First-principles data

[DFT (PBE)] BaNa2S2 in P-3m1: stiffness matrix element C13 = 22.61 GPa, stiffness matrix element C33 = 55.15 GPa, stiffness matrix element C44 = 23.31 GPa, Poisson's ratio (Voigt–Reuss–Hill average) = 0.250, isotropic aggregate V_P = 4.529 km/s, v_t (polycrystal) = 2.617 km/s
[DFT (PBEsol)] hexagonal MoP: stiffness matrix element C13 = 167.8 GPa, stiffness matrix element C33 = 517.3 GPa, stiffness matrix element C44 = 183.8 GPa, Poisson's ratio (Voigt–Reuss–Hill average) = 0.246, isotropic aggregate V_P = 7.617 km/s, v_t (polycrystal) = 4.422 km/s
[DFT (PBEsol)] AlGaLu₂O₆ in R3: stiffness matrix element C13 = 86.08 GPa, stiffness matrix element C33 = 186.7 GPa, stiffness matrix element C44 = 82.93 GPa
[DFT (PBE)] LiCaAs in P6̄2m: stiffness matrix element C13 = 23.29 GPa, stiffness matrix element C33 = 107.3 GPa, stiffness matrix element C44 = 42.25 GPa
[DFT-LDA] K2Ca2AsP in P4mm: stiffness matrix element C13 = 19.98 GPa, stiffness matrix element C33 = 44.03 GPa, stiffness matrix element C44 = 6.14 GPa, Poisson's ratio (Voigt–Reuss–Hill average) = 0.307, isotropic aggregate V_P = 4.169 km/s, v_t (polycrystal) = 2.201 km/s
[PBE+D3(BJ)] Al2SeS in P-6m2: stiffness matrix element C13 = 10.26 GPa, stiffness matrix element C33 = 36.25 GPa, stiffness matrix element C44 = 9.17 GPa
[DFT (PBE)] ordered Sn₀.₅Si₀.₅C in P3m1: stiffness matrix element C13 = 56.06 GPa, stiffness matrix element C33 = 386.7 GPa, stiffness matrix element C44 = 94.92 GPa
[DFT (PBEsol)] SnHfSr₂O₆ in P4/m: stiffness matrix element C13 = 100.1 GPa, stiffness matrix element C33 = 340.9 GPa, stiffness matrix element C44 = 93.17 GPa, Poisson's ratio (Voigt–Reuss–Hill average) = 0.250, isotropic aggregate V_P = 6.407 km/s, v_t (polycrystal) = 3.698 km/s
[DFT (PBE)] AlB2N2P in P3m1: stiffness matrix element C13 = 71.28 GPa, stiffness matrix element C33 = 515.6 GPa, stiffness matrix element C44 = 130.4 GPa, Poisson's ratio (Voigt–Reuss–Hill average) = 0.241, empirically predicted hardness H_V = 19.24 GPa, isotropic aggregate V_P = 10.95 km/s
[DFT (PBEsol)] Cu₃AgO₂ in R3̄m: stiffness matrix element C13 = 84.63 GPa, stiffness matrix element C33 = 109.1 GPa, stiffness matrix element C44 = 6.14 GPa, Poisson's ratio (Voigt–Reuss–Hill average) = 0.443, isotropic aggregate V_P = 3.936 km/s, v_t (polycrystal) = 1.264 km/s
[DFT (PBE)] Al₂AsBi in P3m1 (remark: doubtful): stiffness matrix element C13 = 23.05 GPa, stiffness matrix element C33 = 106.2 GPa, stiffness matrix element C44 = 22.07 GPa
[r2SCAN+D3(BJ)] Al₃GaP₂Sb₂ in P4̄m2: stiffness matrix element C13 = 54.20 GPa, stiffness matrix element C33 = 106.6 GPa, stiffness matrix element C44 = 50.18 GPa, Poisson's ratio (Voigt–Reuss–Hill average) = 0.265, empirically predicted hardness H_V = 6.164 GPa, isotropic aggregate V_P = 5.705 km/s
[DFT-LDA] Ga₂InPAs₂ in I4̄m2: stiffness matrix element C13 = 53.76 GPa, stiffness matrix element C33 = 112.2 GPa, stiffness matrix element C44 = 50.43 GPa, Poisson's ratio (Voigt–Reuss–Hill average) = 0.266, empirically predicted hardness H_V = 6.072 GPa, isotropic aggregate V_P = 4.908 km/s
[DFT-LDA] SnScSe₂I in I4̄m2: stiffness matrix element C13 = 32.03 GPa, stiffness matrix element C33 = 80.97 GPa, stiffness matrix element C44 = 8.25 GPa, Poisson's ratio (Voigt–Reuss–Hill average) = 0.372, isotropic aggregate V_P = 3.612 km/s, v_t (polycrystal) = 1.633 km/s
[DFT (PBE)] KLi2PS4 in I-42m: stiffness matrix element C13 = 18.35 GPa, stiffness matrix element C33 = 34.04 GPa, stiffness matrix element C44 = 16.85 GPa, Poisson's ratio (Voigt–Reuss–Hill average) = 0.263, isotropic aggregate V_P = 4.988 km/s, v_t (polycrystal) = 2.829 km/s
[PBE+D3(BJ)] NbS2 in P-3m1: stiffness matrix element C13 = 12.85 GPa, stiffness matrix element C33 = 67.48 GPa, stiffness matrix element C44 = 24.43 GPa
[DFT (PBE)] NiCuAl2 in P4/mmm: stiffness matrix element C13 = 121.0 GPa, stiffness matrix element C33 = 162.8 GPa, stiffness matrix element C44 = 106.2 GPa, Poisson's ratio (Voigt–Reuss–Hill average) = 0.305, isotropic aggregate V_P = 6.192 km/s, v_t (polycrystal) = 3.281 km/s
[optB88-vdW] Al3Sb2As in I-4m2: stiffness matrix element C13 = 40.37 GPa, stiffness matrix element C33 = 82.42 GPa, stiffness matrix element C44 = 40.51 GPa
[DFT (PBEsol)] Mg3STe2 in P3m1: stiffness matrix element C13 = 28.17 GPa, stiffness matrix element C33 = 70.59 GPa, stiffness matrix element C44 = 10.24 GPa, Poisson's ratio (Voigt–Reuss–Hill average) = 0.357, isotropic aggregate V_P = 4.140 km/s, v_t (polycrystal) = 1.952 km/s
[DFT (PBEsol)] rutile SnO₂: stiffness matrix element C13 = 143.3 GPa, stiffness matrix element C33 = 404.0 GPa, stiffness matrix element C44 = 89.45 GPa, Poisson's ratio (Voigt–Reuss–Hill average) = 0.300 [experimental value: C13 = 156 GPa (single crystal, ultrasonic pulse superposition), C33 = 449.6 GPa (cassiterite (rutile structure), 298 K), C44 = 103.7 GPa (single crystal), Poisson's ratio = 0.29 (298 K)]
[DFT (PBE)] W₂Ti in I4/mmm: stiffness matrix element C13 = 156.6 GPa, stiffness matrix element C33 = 315.8 GPa, stiffness matrix element C44 = 45.60 GPa, Poisson's ratio (Voigt–Reuss–Hill average) = 0.375, isotropic aggregate V_P = 4.520 km/s, v_t (polycrystal) = 2.023 km/s
[DFT (PBE)] D022 Al₃Hf: stiffness matrix element C13 = 50.58 GPa, stiffness matrix element C33 = 207.6 GPa, stiffness matrix element C44 = 89.08 GPa, Poisson's ratio (Voigt–Reuss–Hill average) = 0.190, isotropic aggregate V_P = 5.923 km/s, v_t (polycrystal) = 3.663 km/s
[DFT (PBEsol)] InBSb₂ in P3m1: stiffness matrix element C13 = 45.19 GPa, stiffness matrix element C33 = 133.8 GPa, stiffness matrix element C44 = 21.40 GPa, Poisson's ratio (Voigt–Reuss–Hill average) = 0.332, empirically predicted hardness H_V = 3.255 GPa, isotropic aggregate V_P = 3.764 km/s
[DFT (PBE)] Al₄NP₃ in R3m: stiffness matrix element C13 = 51.49 GPa, stiffness matrix element C33 = 206.4 GPa, stiffness matrix element C44 = 42.20 GPa